Computed values

[HSE06] hexagonal lithium peroxide in P63/mmc: computed widest DOS gap near the Fermi level EF = 4.453 eV, computed HOMO-LUMO gap = 4.453 eV; vs observed: optical gap 3.0 eV (powder, 295 K, UV/Vis diffuse reflectance)